1. orthorhombic InCdLi6 in No. 38: r²SCAN energy of formation -0.2 eV/atom
2. tetragonal BiCa4SbS in No. 107: r2SCAN with spin–orbit coupling r2SCAN gap with the coupling 0.82 eV
3. ZrNbSi in I4/mmm: r²SCAN permittivity at 633 nm (ε1) 0.51, permittivity at 633 nm (ε2) 26
4. monoclinic Co2ZrHfSb2 in No. 6: HSE06 calculated band gap 1.5 eV
5. orthorhombic Ga4Pd3Ca2 in No. 69: r²SCAN unscreened plasma energy of free electrons 4.58 eV, least unscreened plasma energy over polarisations 3.24 eV, lowest plasmon 12.16 eV, plasmonic quality −ε1/ε2 at 633 nm 0.81, sunlight absorbed by an opaque piece 31 %, daylight through a 10 nm film 30 %
6. V6SiC4 in Cmcm: r²SCAN states at the Fermi level 0.51 per eV per atom
7. tetragonal Zn4PtCa2Ge3 in No. 115: r²SCAN nearest neighbours (Zn–Ge) 2.43 Å, nearest neighbours (Pt–Zn) 2.55 Å, nearest neighbours (Ca–Zn) 3.14 Å
8. Ag8TeCl6 in R-3: r²SCAN volume 23 Å³/atom
9. monoclinic Zn3Ni2La4 in No. 12: r²SCAN plasma frequency 2.73 eV, rms Fermi velocity 2.91 ×10⁵ m/s, resistivity times mean free path 20.8 ×10⁻¹⁶ Ω m², lowest plasma frequency 2.64 eV, highest plasma frequency 2.80 eV, resistivity times mean free path along best axis 19.6 ×10⁻¹⁶ Ω m²
10. SrRuIrAs2 in I-4m2: r²SCAN states at Fermi level with spin-orbit coupling 0.36 per eV per atom
11. orthorhombic Sn2CuY3 in No. 62: r²SCAN electrons per atom (filled shells, Y 4d) 2.0, band centre from the Fermi level (filled shells, Y 4d) -1.78 eV, electrons per atom (filled shells, Cu 3d) 9.7, band centre from the Fermi level (filled shells, Cu 3d) -3.32 eV, electrons per atom (filled shells, Sn 5s) 1.4, band centre from the Fermi level (filled shells, Sn 5s) -7.64 eV
12. orthorhombic Ag5Mg4 in No. 71: r²SCAN permittivity at 633 nm (ε1) -13, permittivity at 633 nm (ε2) 9.9
13. monoclinic EuRbCs2F6 in No. 14: r²SCAN energy above hull 0.0 meV/atom, cohesive energy 4.32 eV/atom, density 4.48 g/cm³
14. RbTl2In3Cl6 in C2/m: r2SCAN+rVV10 calculated band gap 2.4 eV
15. Hf4Zn2In5 in P2/m: r²SCAN electrons per atom (filled shells, In 5p) 2.3, band centre from the Fermi level (filled shells, In 5p) -3.23 eV
16. C16H14N4O in P21: r2SCAN+rVV10 energy above hull 327 meV/atom, cohesive energy 5.02 eV/atom, density 1.39 g/cm³
17. orthorhombic Rh6Mn5Mg in No. 71: r²SCAN net moment 0.0 μB/atom
18. monoclinic AlMnLa2S6 in No. 14: r²SCAN bulk modulus 71 GPa
19. triclinic GaSb2Te2Cl4 in No. 2: r2SCAN+rVV10 electrons per atom (filled shells, Ga 4s) 0.9, band centre from the valence band top (filled shells, Ga 4s) -9.84 eV, electrons per atom (filled shells, Ga 4p) 1.5, electrons per atom (filled shells, Sb 5s) 1.9, band centre from the valence band top (filled shells, Sb 5s) -8.82 eV, electrons per atom (filled shells, Sb 5p) 2.7
20. C30H18N6O4S12 in P-1: r2SCAN+rVV10 electrons per atom (filled shells, N 2p) 3.1, band centre from the valence band top (filled shells, N 2p) -6.19 eV, electrons per atom (filled shells, S 3p) 3.8, band centre from the valence band top (filled shells, S 3p) -4.71 eV
21. hexagonal In3CuZr5 in No. 189: r²SCAN states at the Fermi level 0.82 per eV per atom
22. monoclinic mercury(I) perrhenate in No. 14: r2SCAN+rVV10 shifted to the HSE06 gap onset of direct absorption at 1 per μm 3.60 eV, calculated onset above band gap 0.00 eV, onset of direct absorption at 10 per μm 3.71 eV, direct absorption at 589 nm 0.00 per μm, efficiency of an ideal solar cell 0.5 μm thick by direct absorption 0.9 %
23. CsLaTiS4 in P21/m: r2SCAN+rVV10 shifted to the HSE06 gap refractive index at long wavelengths 2.24, electronic permittivity 5.02, refractive index at 589 nm 2.38, birefringence at long wavelengths 0.110, birefringence at 589 nm 0.144, Abbe number 12
24. monoclinic NaVO2(IO3)2·H2O in No. 4: r2SCAN+rVV10 volume 13 Å³/atom; vs experiment: volume 13.60 Å³/atom (293 K, diffraction)
25. rhombohedral CuPt6Ba2Si in No. 166: r²SCAN quadrupole coupling size (Cu) 38.5 MHz, highest NQR line (Cu) 19.2 MHz, field gradient Vzz (Si) -4.73 ×10²¹ V/m², field gradient's asymmetry (Si) 0.00
26. tetragonal InMoZr2 in No. 123: r²SCAN mean Bader basin volume (Zr) 16.1 Å³, mean Bader basin volume (Mo) 23.6 Å³, mean Bader basin volume (In) 26.0 Å³
27. CaC2-type LuC2 in I4/mmm: r²SCAN energy of formation -0.3 eV/atom; vs experiment: formation enthalpy -117 kJ/mol (298 K)
28. orthorhombic MnCr5Ta6 in No. 71: r²SCAN log moment slope with log volume 3.40, hydrostatic bulk modulus 211 GPa
29. monoclinic Ce2NaRb3Se6 in No. 12: r2SCAN+rVV10 shifted to the HSE06 gap refractive index at long wavelengths 2.37, electronic permittivity 5.61, refractive index at 589 nm 2.99, birefringence at long wavelengths 0.205, birefringence at 589 nm 0.655, onset of direct absorption at 1 per μm 2.16 eV
30. orthorhombic Al2GaRh2FeHf3 in No. 44: r²SCAN net moment 0.2 μB/atom
31. cubic CoMgLa4 in No. 216: r²SCAN states at the Fermi level per eV per atom of its element (La 5d) 0.96, states at the Fermi level per eV per atom of its element (La 4f) 0.083, states at the Fermi level per eV per atom of its element (Co 3d) 0.58
32. La2NiRu in P21/m: r²SCAN volume 23 Å³/atom